Q: What does LDA give for Li3NbO4 [Pmmn]?
A: The average volume per atom is 10 Å3/atom.
In experiments on Li3NbO4 (C2/m), the volume is 9.39 Å³/atom (20 K, diffraction).

Q: What does HSE06 give for SrZn3Te4 [I-42m, no. 121]?
A: The calculated E_g is 1.8 eV.

Task: estimate the r2SCAN result for Ba2CaWO6 [I4/m].
Answer: static dielectric constant 26

Q: What does r²SCAN, for the best-conducting or the mean polarisation give for CaHgGe [P63/mmc, no. 194]?
A: The energy ħω_pl of the lowest plasma resonance (highest-conductivity or mean polarisation) is 11.63 eV.

Q: What does PBE give for PdAu3Hg2Tl [R-3m, no. 166]?
A: The ρ is 14.40 g/cm3, the E_compound − E_competing phases is 85 meV atom⁻¹, the cohesive energy of the solid is 2.16 eV/atom and the density of states at the Fermi level is 0.41 per eV per atom.

Task: estimate the PBEsol result for Sr2ScVO6 [C2/m, no. 12].
Answer: optical dielectric constant 6.48, wavenumber of the lowest optical phonon at the Γ point 40 1/cm, maximum phonon frequency ω_max at Γ (with NAC) 801 1/cm and mean infrared-active phonon frequency 108 1/cm

Task: estimate the PBEsol result for ZrCu4In [F-43m, no. 216].
Answer: logarithmic average phonon frequency ω_log 12.5 meV, λ_L (clean limit) 62 nm, superconducting coherence length in the clean limit 2278 nm and twice the first moment of the Eliashberg function α²F(ω) 90 meV²

Q: What does r2SCAN give for AcGaGeO5 [Pbam]?
A: The E_f is -2.5 eV/atom.

Q: What does r²SCAN+rVV10 give for CsPd4Bi5 [P-6m2, no. 187]?
A: The spin polarization of the current (negative for minority spin) is 0.0 %, the root mean square Fermi velocity is 6.12 10⁵ m/s, the smallest principal plasma frequency is 1.37 eV, the resistivity–mean free path product is 22.3 10⁻¹⁶ Ω m², the ρλ along the best axis is 15.6 10⁻¹⁶ Ω m² and the ρλ figure of merit along the least favorable axis is 149.7 10⁻¹⁶ Ω m².

Q: What does r²SCAN+rVV10 give for SrCrMoS4 [Pm, no. 6]?
A: The electron density-of-states effective mass is 9.12 m_e, the electron effective mass in the lightest direction is 0.94 m_e, the heaviest principal electron mass is 49.95 m_e, the energy separation to the next conduction band at the CBM is 0.39 eV, the hole density-of-states effective mass is 1.08 m_e and the smallest principal effective mass of holes is 0.96 m_e.

Q: What does r²SCAN+rVV10 give for Pt2GeSiSe2 [R3]?
A: The electron density-of-states effective mass is 1.27 m_e, the electron effective mass in the lightest direction is 0.38 m_e, the heaviest principal electron mass is 0.50 m_e, the energy separation to the next conduction band at the CBM is 0.22 eV, the hole density-of-states effective mass is 1.55 m_e and the smallest principal effective mass of holes is 0.31 m_e.

Task: estimate the r2SCAN result for BaHg2Pb2 [I4/mmm, no. 139].
Answer: E_f -0.4 eV/atom